Computed values

Calculations on weberite-type NbLa3O7 in No. 62 with r²SCAN yield a mean electron effective mass of 2.00 m_e.

Calculations on tetragonal OsRb2Cl6 in No. 139 with r2SCAN+rVV10 yield an electrons per atom (filled shells, Rb 4p) of 6.0, a band centre from the valence band top (filled shells, Rb 4p) of -10.23 eV, an electrons per atom (filled shells, Os 5d) of 6.0, a band centre from the valence band top (filled shells, Os 5d) of -3.69 eV, an electrons per atom (filled shells, Cl 3p) of 5.5 and a band centre from the valence band top (filled shells, Cl 3p) of -3.43 eV.

Calculations on GeAsTe in Pnna with r2SCAN+rVV10 yield a mean electron effective mass of 0.57 m_e.

Calculations on monoclinic NiAu2(NH3)2(CN)4 in No. 15 with r2SCAN+rVV10 yield a distance to the next valence band of its spin of 0.63 eV.

Calculations on monoclinic LuBr3 in No. 12 with r2SCAN + spin-orbit coupling yield a valence spin splitting of 0.00 meV, a valence spin splitting coefficient α of 0.00 eV Å, a conduction spin splitting of 0.00 meV and a conduction spin splitting coefficient α of 0.00 eV Å.

Calculations on tetragonal Zn4Ni15Ta in No. 123 with r²SCAN yield a formation energy of -0.17 eV/atom.

Calculations on monoclinic ordered VI1.5Br0.5 in No. 12 with r2SCAN+U+rVV10 yield an electrons per atom (filled shells, V 3d) of 3.7, a band centre from the valence band top (filled shells, V 3d) of -0.84 eV, an electrons per atom (filled shells, I 5p) of 5.4, a band centre from the valence band top (filled shells, I 5p) of -2.53 eV, an electrons per atom (filled shells, Br 4p) of 5.5 and a band centre from the valence band top (filled shells, Br 4p) of -3.29 eV.

With r²SCAN, we obtain for rhombohedral Al3FeHf2 in No. 166 an electrons per atom (filled shells, Hf 5d) of 3.1, a band centre from the Fermi level (filled shells, Hf 5d) of -1.85 eV, an electrons per atom (filled shells, Fe 3d) of 6.7, a band centre from the Fermi level (filled shells, Fe 3d) of -2.43 eV, an electrons per atom (filled shells, Al 3p) of 2.4 and a band centre from the Fermi level (filled shells, Al 3p) of -3.44 eV.

Calculations on Pd13Al5 in C2/m with r²SCAN yield a volume of 14.4 Å³/atom.

Calculations on ZrBi in Cmcm with r²SCAN yield a volume of 25.4 Å³/atom. Experiment gives ZrBi (Cmcm) a volume of 24.80 Å³/atom (293 K, diffraction).

With r2SCAN+rVV10, we obtain for triclinic C14H18N6 in No. 2 an energy above hull of 236 meV/atom, a cohesive energy of 4.70 eV/atom and a density of 1.47 g/cm³.

With r²SCAN, we obtain for SrIrGa2 in R-3m a width of hyperbolic range of 0.24 eV and a mean interband ε2 from 800 to 2500 nm of 22.

Calculations on Ni2SbTe in P-6m2 with r²SCAN yield an interband ε2 (0.5 eV) of 109, an interband ε2 (0.75 eV) of 64, an interband ε2 (1 eV) of 38, an interband ε2 (1.25 eV) of 29, an interband ε2 (1.5 eV) of 21 and an interband ε2 (2 eV) of 14.

With r²SCAN, we obtain for tetragonal InPtRh2 in No. 119 a sizes of spin moments (with spin-orbit coupling, Pt) of 0.16 μB and a net spin moment (with spin-orbit coupling) of 1.13 μB per formula unit.

With r2SCAN+rVV10, we obtain for (H3O)2MgZr2(SO4)6·2H2O in P1 an electron mass (along a) of 21 m_e.

Calculations on orthorhombic ZnEuRbSe3 in No. 63 with HSE06 yield a calculated band gap of 0.46 eV.

Calculations on Ba2IClF2 in P4mm with r2SCAN+rVV10 yield an electrons per atom (filled shells, Ba 5p) of 6.0, a band centre from the valence band top (filled shells, Ba 5p) of -10.75 eV, an electrons per atom (filled shells, I 5p) of 5.7, a band centre from the valence band top (filled shells, I 5p) of -0.65 eV, an electrons per atom (filled shells, Cl 3p) of 5.8 and a band centre from the valence band top (filled shells, Cl 3p) of -1.29 eV.

Calculations on Y2Pt5Cu5 in Pmmm with r²SCAN yield a unscreened plasma energy of free electrons of 4.60 eV, a least unscreened plasma energy over polarisations of 4.12 eV, a plasmonic quality −ε1/ε2 at 633 nm of 0.51, a sunlight absorbed by an opaque piece of 35 %, a daylight through a 10 nm film of 28 % and a width of hyperbolic range of 0.00 eV.

Calculations on monoclinic C16H6O8Pb2 in No. 12 with r2SCAN+rVV10 yield an electrons per atom (filled shells, C 2p) of 2.6, a band centre from the valence band top (filled shells, C 2p) of -5.17 eV, an electrons per atom (filled shells, O 2p) of 4.7 and a band centre from the valence band top (filled shells, O 2p) of -3.61 eV.

With r²SCAN, we obtain for orthorhombic Mg6YSr in No. 38 a states at the Fermi level per eV per atom of its element (Sr 4d) of 1.54 and a states at the Fermi level per eV per atom of its element (Y 4d) of 1.88.

Calculations on CsLiSrCl4 in P21/m with r2SCAN+rVV10 yield a hole mass (along b) of 0.64 m_e, a hole mass (at 2° from a) of 9.6 m_e and a hole mass (at 2° from the normal to the ab plane) of 38 m_e.

With r2SCAN+rVV10 shifted to the HSE06 gap, we obtain for Rb3InSb2 in Ibam a refractive index at long wavelengths of 2.71, an electronic permittivity of 7.34, a refractive index at 589 nm of 3.10, a birefringence at long wavelengths of 0.158, a birefringence at 589 nm of 0.450 and an onset of direct absorption at 1 per μm of 1.40 eV.

With r2SCAN+rVV10, we obtain for rhombohedral Ag3KRb2P2 in No. 166 an electrons per atom (filled shells, Rb 4p) of 6.0, a band centre from the valence band top (filled shells, Rb 4p) of -11.36 eV, an electrons per atom (filled shells, K 3p) of 6.0, a band centre from the valence band top (filled shells, K 3p) of -15.01 eV, an electrons per atom (filled shells, Ag 4d) of 9.8 and a band centre from the valence band top (filled shells, Ag 4d) of -3.98 eV.

Calculations on cubic PdBiF6 in No. 225 with r²SCAN yield a plasma frequency of 1.92 eV, a rms Fermi velocity of 3.54 ×10⁵ m/s, a resistivity times mean free path of 52.4 ×10⁻¹⁶ Ω m² and a spin polarisation of current of 100 %.

With r2SCAN+rVV10, we obtain for trigonal CdPbBaBr6 in No. 163 a band centre from the valence band top (filled shells, Cd 4d) of -7.23 eV, an electrons per atom (filled shells, Br 4p) of 5.6 and a band centre from the valence band top (filled shells, Br 4p) of -1.42 eV.

With r²SCAN, we obtain for triclinic CaPaP2O8 in No. 2 a mean Bader charge (Ca) of 1.68 e, a mean Bader charge (Pa) of 2.85 e, a mean Bader charge (P) of 3.88 e and a mean Bader charge (O) of -1.54 e.

Calculations on orthorhombic CaK2H3F in No. 71 with r²SCAN yield a hole mass (along c) of 1.4 m_e, a hole mass (along a) of 2.2 m_e and a hole mass (along b) of 9.7 m_e.

Calculations on Fr2NaCoH6 in P-3m1 with r²SCAN yield a mean electron effective mass of 0.66 m_e.

With r²SCAN, we obtain for orthorhombic SnAl2O4 in No. 40 a hydrostatic bulk modulus of 64.7 GPa.

Calculations on Rb2PdCl3F in Amm2 with r2SCAN+rVV10 yield an energy above hull of 5 meV/atom, a cohesive energy of 3.41 eV/atom and a density of 3.49 g/cm³.

With r²SCAN, we obtain for cubic CrNaRb2H6 in No. 225 a mean field temperature of 6.2 K, a Curie Weiss temperature of -19 K, a magnon bandwidth of 2.1 meV and a fastest magnon speed of 1.4 km/s.

With r²SCAN, we obtain for Sr3Sc4O9 in R3 an elastic constant (C11) of 246 GPa, an elastic constant (C12) of 103 GPa, an elastic constant (C13) of 60.8 GPa, an elastic constant (C33) of 259 GPa, an elastic constant (C44) of 42.7 GPa and an elastic constant (C14) of -3.8 GPa.